Calculated properties

When V<sub>As</sub><sup>0</sup> (site 2 of 4) in orthorhombic Ga<sub>2</sub>Al<sub>5</sub>BAs<sub>8</sub> (Fmm2) (32-atom cell) is calculated with LDA (remark: doubtful: the moment doesn't fit the electron count, so bands are partly filled on this k-mesh), the computed largest energy gap near the Fermi level is 0.443 eV and the computed energy gap between occupied and unoccupied states is 0.000 eV.
We ran PBEsol on ilmenite-type CaSnO<sub>3</sub> and found that its computed largest energy gap near the Fermi level is 3.079 eV and its computed energy gap between occupied and unoccupied states is 3.079 eV. Experiment gives CaSnO3 (R-3) a band gap of 4.4 eV (powder, optical absorption).